Calculated properties

YAu3 (Pmmn, orthorhombic) was studied in PET-OMat (a learned potential that was trained on PBE), at its own relaxed structure and not DFT's, where its volume equals 20.2 Å³ per atom. As measured, La2ZrS5 (Pnma) has a volume of 21.71 Å³/atom (100 K, diffraction). Within DFT (PBEsol), La2ZrS5 (Pnma, orthorhombic) is found to have a volume of 21.1 Å³ per atom. Within RPBE, ScCu2 (I4/mmm, tetragonal) is found to have a volume of 15.8 Å³ per atom. Experiment gives CeRh3 (Pm-3m) a volume of 16.28 Å³/atom (diffraction). Within vdW-DF2, CeRh3 (Pm-3m) is found to have a volume of 18.6 Å³ per atom. HgCdSBr (Cmmm, orthorhombic) was studied in rVV10, where its volume equals 28.3 Å³ per atom. In the lab, RuGa (Pm-3m) shows a volume of 13.64 Å³/atom (diffraction). B2 RuGa was studied in PBE+D3, where its volume equals 13.5 Å³ per atom. CrB-type ScSi (Cmcm) was studied in r²SCAN+D3, where its volume equals 17.8 Å³ per atom. Experiment gives CdS (P63mc) a volume of 25.12 Å³/atom (diffraction). Within B3LYP, wurtzite CdS (P63mc, hexagonal) is found to have a volume of 26.6 Å³ per atom. In experiments on Li (Im-3m), the volume is 21.61 Å³/atom (293 K, diffraction). Within DFT-LDA, body-centered cubic Li is found to have a volume of 19.0 Å³ per atom. In experiments on TlS (I4/mcm), the volume is 25.76 Å³/atom (diffraction). tetragonal TlS (I4/mcm, tetragonal) was studied in r²SCAN0, where its volume equals 26.6 Å³ per atom. Within PBE+D3, delta′-LiAl3 is found to have a volume of 15.6 Å³ per atom. Experiment gives NaYbS2 (R-3m) a volume of 22.07 Å³/atom (diffraction). Within PBE0, NaYbS2 (R-3m) is found to have a volume of 22.0 Å³ per atom. PtCu3 (Pm-3m) was studied in vdW-DF3-opt2, where its volume equals 12.7 Å³ per atom. As measured, BaTe4O9 (C2/c) has a volume of 16.88 Å³/atom (293 K, diffraction). Within PBE0, BaTe4O9 (C2/c) is found to have a volume of 17.4 Å³ per atom. When CsLiSO4 (Pnma) is measured, the volume is 16.19 Å³/atom (diffraction). Within vdW-DF2, CsLiSO4 (Pnma) is found to have a volume of 16.9 Å³ per atom. Within optB88-vdW, WB4 (P63/mmc, hexagonal) is found to have a volume of 8.4 Å³ per atom. Experimentally, TiB2 (P6/mmm) has a volume of 8.55 Å³/atom (diffraction). hexagonal TiB2 was studied in r2SCAN meta-GGA, where its volume equals 8.5 Å³ per atom. Experiment gives TbScO3 (Pnma) a volume of 12.39 Å³/atom (diffraction). Within r²SCAN+D4, perovskite TbScO3 is found to have a volume of 12.2 Å³ per atom. α-ThSi2-type LaSi2 was studied in PBE0, where its volume equals 21.7 Å³ per atom. As measured, Sm2Ti2O5S2 (I4/mmm) has a volume of 15.22 Å³/atom (diffraction). Within r2SCAN meta-GGA, Sm2Ti2O5S2 (I4/mmm) is found to have a volume of 15.3 Å³ per atom. In experiments on NbB (Cmcm), the volume is 11.39 Å³/atom (diffraction). CrB-type NbB was studied in r²SCAN0, where its volume equals 11.2 Å³ per atom. Measurements on VCo3 (P6/mmm) find a volume of 11.21 Å³/atom (diffraction). VCo3 (P63/mmc) was studied in r²SCAN+D3, where its volume equals 10.7 Å³ per atom. In experiments on Hf3N4 (I-43d), the volume is 10.75 Å³/atom (diffraction). cubic Hf3N4 was studied in AM05, where its volume equals 10.5 Å³ per atom. Measurements on Ca3Ga3TaSi2O14 (P321) find a volume of 12.34 Å³/atom (293 K, diffraction). langasite-type Ca3Ga3TaSi2O14 was studied in HSEsol, where its volume equals 12.1 Å³ per atom.